* Ga2O6U in P-31m, #162, temperature: 300, grain: 20, mass of: Ga, mass: 52.0: Boltzmann equation in r2SCAN+U, with Ga's mass set to 52 coherence fraction κC/κL at 300 K (r2SCAN+U, BTE, one element's mass changed) 4.15 %, four-phonon scattering fraction for heat-carrying phonons at 300 K (BTE, r2SCAN+U, one element's mass changed) 2.7 %, phonon mean free path at 50% cumulative lattice thermal conductivity at 300 K (BTE, r2SCAN+U, one element's mass changed) 59.9 nm, a-axis phonon thermal conductivity κph at T = 300 K (Boltzmann transport, r2SCAN with Hubbard U, one element's mass artificially changed) 13.21 W/m-K, b-axis lattice thermal conductivity κl at T = 300 K from Boltzmann transport theory in r2SCAN+U, with one element assigned a different mass 13.21 W/m-K, lattice thermal conductivity along the c axis at 300 K (BTE, r2SCAN+U, one element's mass altered) 14.37 W/m-K
* ordered BeSe0.5S0.5 in P-4m2, #115: HSE06 hybrid DFT lattice thermal conductivity along the most conductive direction at 300 K from the Boltzmann transport equation with HSE06 92.94 W/m-K, κL enhancement of the isotopically pure crystal over natural abundance at 300 K in HSE06 34.1 %
* BCuRh in Fdd2, #43: r2SCAN meta-GGA bulk modulus B 200 GPa
* CuInS4Si in I-4, #82, temperature: 300: Boltzmann equation in the hybrid HSE06 average lattice thermal conductivity at 300 K from the Boltzmann transport equation (HSE06) 7.42 W/m-K, κL along the lowest-κ direction at 300 K (HSE06, BTE) 6.59 W/m-K, κL,max/κL,min at 300 K (HSE06, BTE) 1.38, mean ratio of phonon linewidth to phonon frequency at 300 K from the Boltzmann equation with HSE06 force constants 3.02 %, coherence (tunnelling) conductivity normalised to total κL at 300 K (HSE06 + BTE) 1.20 %
* Ge2PtSm in Immm, #71: r2SCAN meta-GGA average interband ε2 from 800 to 2500 nm 23.3, mean absorption cross section per unit volume of a small sphere in water at wavelengths from 700 to 1350 nm 6.0 μm² per μm³, mean absorption cross section per unit volume of a small sphere in water at wavelengths from 400 to 700 nm 12.3 μm² per μm³
* Ga3In2O12Y3 garnet: TASK calculated offset of the lowest direct gap above the band gap from the TASK meta-GGA 0.00 eV
* CeClO4V in C2/m, #12: HSE06 hybrid DFT HSE06 lattice thermal conductivity in the a direction at 300 K from the phonon BTE 2.81 W/m-K, κ_lat along the b axis at 300 K from the phonon Boltzmann equation in HSE06 2.47 W/m-K, lattice thermal conductivity along the c axis at 300 K (BTE, HSE06) 3.07 W/m-K, thermal-conductivity-weighted median phonon mean free path at 300 K from HSE06 BTE calculations 14.2 nm, HSE06-BTE average κ_lat at 300 K with no isotope scattering 2.81 W/m-K, fraction of the scattering of heat-carrying phonons arising from four-phonon (4ph) processes in an HSE06 Boltzmann transport calculation at 300 K 10.5 %
* CaIrMg4 in Cmcm, #63: r2SCAN meta-GGA mass density 3.94 g cm⁻³, decomposition energy (negative if stable) 43 meV atom⁻¹, cohesive energy (E_coh) 2.92 eV atom⁻¹, N(EF) 0.40 per eV per atom
* Mg2SnSiN4 in I-42m, (112) surface: r2SCAN meta-GGA (remark: may be polar) surface energy σ 2.56 J/m²
* SrLaGa3O7 in Cmm2: r2SCAN meta-GGA V/N 14.4 Å³/atom
* Be2CaTe3 in Cc, #9, temperature: 300, mass of: Ca, mass: 12.0: Boltzmann equation in r2SCAN, with Ca's mass set to 12 relative coherence contribution to the lattice thermal conductivity at 300 K (BTE, r2SCAN, one element's mass changed) 3.85 %, four-phonon contribution to the total scattering rate of heat-carrying phonons at 300 K with one element's mass modified (BTE, r2SCAN) 5.1 %, mean free path Λ50 at which the normalized cumulative κ_lat reaches 0.5 (r²SCAN BTE, one element's mass modified, T = 300 K) 55.0 nm, lattice thermal conductivity along the a axis at 300 K from the Boltzmann transport equation in r2SCAN with the atomic mass of one element changed 2.71 W/m-K, κL along b at 300 K (r2SCAN, phonon BTE, modified mass for one element) 2.72 W/m-K, κL along c at 300 K (r2SCAN BTE, mass of one atomic species changed) 3.70 W/m-K
* wurtzite MgTe: HSE06 hybrid DFT calculated smallest direct gap 3.38 eV; vs experiment: band gap 3.49 eV (β, wurtzite, direct)
* C4HfTa3 in Pm-3m, #221: r2SCAN meta-GGA phonon-limited resistivity at 300 K along the most conductive direction (r2SCAN) 19.74 uOhm cm, resistivity ratio of the least conductive to the most conductive direction at the r2SCAN level 1.00, r2SCAN electron-phonon resistivity at 77 K in the Ziman approximation 3.19 uOhm cm, r2SCAN relative temperature coefficient of the electron-phonon resistivity, d(ln ρ)/dT, at 300 K 0.396 % per K, electron transport lifetime τtr at 300 K (Drude model, r2SCAN) 4.5 fs, ħω_p (r²SCAN) 7.43 eV
* CoNiY in Imma, #74: r2SCAN+DMFT at 600 K with a fixed double counting DMFT luminous transmittance of a 10 nm thick metallic film 19 %, paramagnetic gap from the DMFT optics calculation 0.0 eV, ∫σ_DMFT(ω)dω/∫σ_band(ω)dω for ħω below 0.5 eV 96 %, α(5000 nm) from DMFT 27.3 per μm, 5000 nm optical reflectivity within DMFT 84 %, flat-surface solar absorptivity calculated by DMFT 37.4 %
* N3Sc2Ti in Immm, #71: anisotropic Eliashberg theory in r2SCAN anisotropic Eliashberg Tc (r2SCAN, with any spin-orbit correction) 0.9 K
* As3NaNi4 in P4/mmm, #123: r2SCAN meta-GGA V/N 14.8 Å³/atom
* LuMoSi in Pnma, #62: r2SCAN meta-GGA bulk modulus B 139 GPa
* In3Te2 in R-3m, #166: r2SCAN meta-GGA bulk modulus B 33 GPa
* Ti3GeN2 in P63/mmc: isotropic Eliashberg theory in PBEsol superconducting transition temperature from isotropic Eliashberg theory 1.5 K
* TlLuTe2 in R-3m: DD-r2SCANH with spin-orbit coupling calculated band gap 1.05 eV
* Ca3O8V2 in C2/m, #12: r2SCAN+rVV10 total magnetic moment per atom 0.00 Bohr magnetons per atom
* Tb5Tl3 in I4/mcm: r2SCAN meta-GGA mass density 10.24 g cm⁻³, decomposition energy (negative if stable) 4 meV atom⁻¹, N(EF) 0.50 per eV per atom
* chalcopyrite MgP2Sn: strained cells' levels (r2SCAN, without spin-orbit coupling) conduction-band deformation potential 4.0 eV
* GeNb6Pt in Pm-3, #200: r2SCAN+rVV10 V/N 17.1 Å³/atom
* BeCdGe2P4 in I-4, #82: an optimally tuned hybrid with spin-orbit coupling calculated band gap 1.67 eV
* CoRu3 in P-6m2, #187: r2SCAN meta-GGA V/N 12.9 Å³/atom
* CrB-type GeY (001) surface: r2SCAN+rVV10 electron work function 3.24 eV
* Sr2Rh2Zn in Immm: r2SCAN meta-GGA shear elastic modulus 26 GPa, modulus of elasticity 70 GPa
* sinhalite (AlBMgO4): r2SCAN meta-GGA optical dielectric constant 2.86, lowest optical phonon frequency at Γ 119 1/cm, max. Gamma-point phonon frequency (incl. LO/TO splitting) 1532 1/cm
* AsCdPSi in Cc, #9, carriers: holes: PBEsol, with the gap widened to HSE06's electronic part of the relative permittivity after widening the bandgap to that of HSE06 10.5, static dielectric constant with the band gap corrected to the HSE06 value 13.1
* BaO4 in C2/c, #15: r2SCAN meta-GGA formation energy per atom -1.21 eV atom⁻¹
* CoI2O6 in P21, #4: r2SCAN+U bulk modulus B 37 GPa; vs experiment: bulk modulus 29.8 GPa (powder, high-pressure X-ray diffraction)